Calculated properties

formula, space group, case, method, remark, calculated band gap [eV], experiment
CdPb4Se5, I4/mmm, -, HSE06, -, 0.83, -
antifluorite Rb2O, Fm-3m, at 2 GPa, DSH+SOC, -, 4.60, -
CaY3Al8, R3m, "biaxial ε∥ = -3%, (0001) plane", HSE06, -, 0.00, -
C14H24Ge2, C2/m, -, LDA, -, 4.52, -
La3RuSn, Pm-3m, at 2 GPa, HSE12s, -, 0.00, -
La2PdSb2, P63/mmc, at 1.5 GPa, HSE06, -, 0.00, -
BaBi2Al2O7, R32, "-3% uniaxial strain along [0001], other dimensions held", M06-2X, -, 7.33, -
Mg2ScCrO6, C2/m, on the lattice of Mg2ScMoO6, r2SCAN, doubtful: the gap is so narrow that the bands may be crossed or inverted, 0.09, -
B5AlN4P2, R3, "biaxial ε∥ = +1%, (0001) plane", rSCAN, -, 2.79, -
PbHfS3, R3c, "biaxial ε∥ = -1.6%, (0001) plane", GLLB-SC, -, 2.09, -
Pb3Zn3S2Te4, P4mm, -, HSE06, -, 0.00, -
TiCoC2, P4/nmm, -, PBEsol, -, 0.00, -
wurtzite CdTe, P63mc, "+1.6% biaxial strain in the (10-10) plane, other dimensions held", B3LYP, -, 1.50, "CdTe (P63mc): band gap = 1.47 eV (film, UV-Vis absorption)"
Rh2O3(III)-type indium sesquioxide, -, -, HSE06, -, 2.62, "In2O3 (cubic, Ia-3): band gap = 2.8 eV (direct)"
Na2FeC5N6H4O3, Pnnm, -, DSH, -, 6.13, "optical gap = 2.5 eV (single crystal, along c, 100 K, polarized absorption)"
alpha-KrF2, I4/mmm, at 2 GPa, GLLB-SC, -, 5.52, -
C10H10Cl4N2Pt, C2/m, at 3 GPa, HSE06+D3(BJ), -, 2.14, -
Mo3S4Se2, Cm, -, HSE06+D3, -, 1.51, -
VWSe2Te2, P-6m2, -, rev-vdW-DF2, -, 0.00, -
Y2ZrIr3, P4/mmm, "+2% biaxial strain in (001), no Poisson relaxation", v2-sregTM, -, 0.00, -
MgNi2Ga, Fm-3m, lattice parameters set to MgPd2Ga values, LAK, -, 0.00, -
Mn4WIn3, P4/mmm, lattice parameters set to Ti4WIn3 values, r2SCAN, -, 0.00, -
K2LiAg3V2O8, P-4, -2% biaxial strain in the (001) plane, evGW0@PBEsol, -, 3.43, -
ordered ZrTe0.5Se0.5, P-6m2, -, MS2, -, 0.00, -